First-principles data

Hf4TiC5 (C2/m), Sc substituting for Hf (site 2 of 2), 1 in 12 | DFT (r2SCAN) (remark: doubtful) | substitution energy E_sub: 1.08 eV
TiGe2O6 (C2), (001) surface, 5.9 Å film | DFT (PBE) | valence band maximum below the vacuum level: 7.78 eV
RbAuI3 (C2/m) | DFT (r2SCAN) | average volume per atom: 42.2 Å³ per atom [measured: volume 40.85 Å³/atom (295 K, diffraction)]
aluminum(III) oxide (Al₂O₃) (No. 160), (112̄0)-oriented surface, 6.0 Å film | HSE06@PBE | valence band maximum below the vacuum level: 7.98 eV
niobium monophosphide (NbP) (No. 109), (1 1 0)-oriented surface, 7.1 Å film | DFT (PBE) | mean distance to the closest neighbouring atom: 2.465 Å | separation of the film's two opposite outermost atomic planes: 6.029 Å | shortest interatomic distance: 2.390 Å
zirconium(IV) selenide (ZrSe₂) (No. 29), (1 0 0)-oriented surface, 6.7 Å film | DFT (PBE) (remark: doubtful: it includes the strain energy of another functional's geometry) | surface energy: 0.70 J m-2
B₄AsN₃ (No. 215) | DFT (LDA) | bulk modulus K: 278 GPa
Sc4Au4SnGe3 (P-43m) | DFT (r2SCAN) | directional harmonic mean hole mass ⟨1/mh*⟩⁻¹: 0.242 m0 | Voigt–Reuss–Hill shear modulus: 47.29 GPa | VRH-averaged elastic modulus E: 123.4 GPa | mixing energy relative to ScAuSn and ScAuGe in the F4̄3m structure: 11.73 meV atom⁻¹ | ν (Hill average): 0.305 | longitudinal wave velocity of the polycrystalline aggregate: 4.407 km/s
rutile vanadium(IV) oxide(1 0 0) slab (No. 136), 9.1 Å film | vdW-DF2 | net spin moment: 0.33 μB per atom
Ge₅Si(112̄0) slab (No. 156), 4.0 Å film, hydrogen-capped | DFT (PBEsol) | E_vac − E_CBM: 3.12 eV
Heusler LiAg2Sn (Fm-3m), (110) surface, 4.6 Å film | DFT (PBEsol) | electronic DOS in a window of about ±0.2 eV centered on the Fermi energy: 0.343 states/eV per atom
Zn₇MgO₈ (No. 6), V_O⁰ (site 3 of 8), 32-atom cell | DFT (PBE) | average outward relaxation of the first-neighbor shell around the defect: -0.185 Å | largest displacement of a host atom: 0.220 Å